DFT results

| Crystal | Symmetry | System | Theory | Remark | Result | measured |
|---|---|---|---|---|---|---|
| Si2CGe | P-4m2 | - | rev-vdW-DF2 | - | average DOS within approximately ±0.2 eV of the Fermi level 0.163 states/eV per atom; average vF 4.500 10⁵ m/s | - |
| trigonal Cu₂ScGaO₄ | No. 164 | - | MACE-MPA-0 (machine-learned potential) | - | V/N 12.4 A^3/atom | - |
| tetragonal ZrO₂ | - | - | PET-MAD-S 1.6 (machine-learned potential) | - | V/N 11.3 A^3/atom | volume = 11.13 Å³/atom (diffraction) |
| tetragonal ordered Ga₀.₂₅Al₀.₇₅P₀.₅Sb₀.₅ | No. 115 | - | PBE | - | calculated VBM–CBM gap 0.79 eV | - |
| Zn2TeSe | R-3m | on the lattice of Mn2TeSe | PBEsol | - | average nearest-neighbor distance 2.695 Å; ⟨dNN⟩ (Zn site, 6-fold coordination) 2.733 Å | - |
| tetragonal Pb₂CdSeTe₂ | No. 107 | +1% biaxial strain parallel to (001) | r²SCAN | - | V/N 31.4 A^3/atom | - |
| trigonal ordered Sn₀.₂₅Si₀.₇₅ | No. 156 | at 2 GPa | PBEsol | - | (V − V0)/V0 -2.506 % | - |
| Pt7GeSi | P3m1 | - | PBE | - | V/N 15.7 A^3/atom | - |
| SnSiGe2 | R3m | +2% biaxial strain in the (10-10) plane | PBEsol | - | V/N 25.5 A^3/atom | - |
| 4H-SiC | P63mc | started as P63mc | PBE | - | V/N 10.5 A^3/atom | SiC (R3m): volume = 10.35 Å³/atom (diffraction) |
| cubic Na₂O | No. 224 | - | PBEsol | - | softest optical mode frequency at q = 0 (negative if unstable) -27.96 cm-1 | - |
| α-NaN₃ | - | at 3 GPa | GLLB-SC | - | directionally averaged hole effective mass (harmonic mean) 1.978 m₀ | - |
| CeTe₃ | - | two-dimensional crystal, both in-plane lattice constants changed by -1% | PBE | - | E_vac − EF 4.48 eV | - |
| TaNb2VO10 | Pm | -1.5% uniaxial strain along [100] | CHGNet 0.3.0 (machine-learned potential) | - | ΔE vs. the undeformed cell 1.247 meV/atom; uniaxial stress (tension positive) -2.135 GPa | - |
| Pt3PdGe2Si2 | Pm | +0.8% uniaxial strain along [001] | LDA | - | average DOS within approximately ±0.2 eV of the Fermi level 0.262 states/eV per atom | - |
| SrHCl | P63/mmc | - | PBE | - | softest optical mode frequency at q = 0 (negative if unstable) 76.54 cm-1 | - |
| cubic SrZrO₃ | - | at 7.5 GPa | r²SCAN | doubtful | directionally averaged hole effective mass (harmonic mean) 1.266 m₀ | - |
| rhombohedral MoCu₅ | No. 167 | - | LDA | - | V/N 11.8 A^3/atom | - |
| trigonal ordered Sn₀.₂₅Ge₀.₂₅Si₀.₅O₂ | No. 143 | +1.6% biaxial strain parallel to (0001) | MACE-MPA-0 (machine-learned potential) | - | V/N 18.9 A^3/atom | - |
| Ge-III | - | uniaxially strained by +1.5% along [110], zero transverse strain | HSE06 | doubtful: the step to a band edge, which was taken from another method's bands, may not hold here | calculated VBM–CBM gap 0.61 eV | - |
| orthorhombic ordered Ba₀.₅Ca₀.₅ZrO₃ | No. 65 | - | PBEsol | - | calculated Eg^dir 3.252 eV | - |
| InS | - | sheet, -1.5% uniaxial strain in its plane, at right angles to a shortest lattice vector | PBE | doubtful | directionally averaged hole effective mass (harmonic mean) 4.276 m₀ | - |
| B2 CoAl | No. 221 | at the lattice parameters of CoFe | LDA (VWN) | - | average DOS within approximately ±0.2 eV of the Fermi level 0.471 states/eV per atom; average vF 3.226 10⁵ m/s; maximum site-projected spin moment 0.000 μ_B | - |
| monoclinic Ta₂TiVC₄ | No. 12 | - | PBE | - | V/N 10.4 A^3/atom | - |